First-principles data

orthorhombic ZnCdMgSe3 (Imm2) | PBEsol+D3(BJ) | V/N 24.6 Å3/atom
TiCl3, sheet, +2% uniaxial strain along a shortest lattice vector | PBEsol (remark: doubtful) | E_vac − E_VBM 5.12 eV
TiRuIr2Si5 (P3m1), on the lattice of TiRuNi2Si5 | PBEsol | DOS near EF (about ±0.2 eV) 0.502 states/eV per atom
trigonal MoW4TaN6 (P3m1) | PBEsol | formation enthalpy -0.33 eV/atom
tetragonal Ni4Pt4CoFe (P4mm) | PET-OMat-S (machine-learned potential) | lowest optical phonon frequency at Γ (imaginary shown as negative) 44.83 1/cm
orthorhombic Ga2B2N3As (Imm2) | HSE06 | calculated band-gap energy 2.56 eV
Ga6AlN3P4 (R3m) | r²SCAN | formation enthalpy -0.38 eV/atom
cubic Ag7Co (Fm-3m) | HSE12 (remark: not the ground state; doubtful) | net magnetic moment μ 0.26 μ_B/atom
15R-zinc sulfide | PBEsol | formation enthalpy -0.83 eV/atom [observed: ZnS (F-43m): formation enthalpy = -206 kJ/mol (298 K, thermochemical tables)]
tetragonal lanthanum antimonide (P4/mmm) | PBEsol | DOS near EF (about ±0.2 eV) 0.890 states/eV per atom | avg. Fermi velocity vF 3.320 10⁵ m/s
monoclinic BF2 (P2_1/c), 0.5 GPa | HSE06+D3 | calculated smallest direct gap 6.833 eV
rhombohedral Ga2CdAsPO7 (R3) | AM05 (remark: doubtful: it includes the strain energy of another functional's geometry) | formation enthalpy -1.41 eV/atom
triclinic GaPdCl6 (P-1) | r²SCAN | DOS near EF (about ±0.2 eV) 0.633 states/eV per atom
tetragonal Ga3PAs2 (I-4m2), at the lattice parameters of In3PAs2 | PET-OMat-S (machine-learned potential) | bulk modulus K 17 GPa
Ba4AsTe2I (I4/mmm), on the lattice of Ba4SbTe2I | r²SCAN | bulk modulus K 24 GPa
cubic CdNi4Hf (F-43m) | HISS+SOC | calculated band-gap energy 0.00 eV
tetragonal AlNi2CaSi (I-4m2) | BEEF-vdW | calculated band-gap energy 0.00 eV
MgLaZn2In (F222), I-4m2 order | TASK | DOS near EF (about ±0.4 eV) 0.435 states/eV per atom
tetragonal Pd5Pt2Fe7 (P4/mmm) | LDA | DOS near EF (about ±0.4 eV) 0.859 states/eV per atom | spin polarization near the Fermi level -45.60 % | largest atomic spin magnetic moment 2.792 μB
monoclinic GaMg (C2/m), +1.6% [001] uniaxial strain | HSE06 (remark: doubtful: the cells may differ in a second way, such as a distortion that only some of them made, so their differences needn't come from the stated change) | DOS near EF (about ±0.2 eV) 0.279 states/eV per atom | avg. Fermi velocity vF 12.24 10⁵ m/s
AgSbS2 (P4mm) | GAM | formation enthalpy -0.09 eV/atom [observed: AgSbS2 (phase not stated): formation enthalpy = -103 kJ/mol (298 K, EMF)]
monoclinic C10H10Cl2N2Pd (C2/m) | HSE06 (remark: doubtful) | hole effective mass (harmonic mean over directions) 4.313 m₀
trigonal Cs6OSe2 (P-3m1) | HSE06 | calculated band-gap energy 2.75 eV
trigonal Bi2Zn (P-3m1), +5.4% shear, axes [1-100] and [0001] | TPSS (remark: doubtful: the cells may differ in a second way, such as a distortion that only some of them made, so their differences needn't come from the stated change) | DOS near EF (about ±0.2 eV) 0.400 states/eV per atom